We ran DFT-PBE on Ir4SiGe3 (I4mm) and found that its enthalpy of formation is -0.14 eV atom⁻¹.
We ran DFT-PBEsol on SrPbSn₂Se₆ (P4/mmm) (at the lattice parameters of BaPbSn₂Se₆) and found that its density of states within about 0.2 eV of the Fermi energy is 0.429 states/eV per atom.
Measurements on unstrained SnS2 (P-3m1) find a static permittivity of 17.8 (in the basal plane). When 2H-SnS2 (P-3m1) (+2% biaxial strain in the (0001) plane) is calculated with PBE+D3(BJ) (remark: doubtful), the static dielectric constant ε0 is 16.6.
In experiments on unstrained Li2O (Fm-3m), the optical gap is 6.6 eV (optical absorption). We ran HSE06@PBE on antifluorite Li₂O (under biaxial strain of +1% in the (111) plane) and found that its theoretical E_gap is 6.61 eV.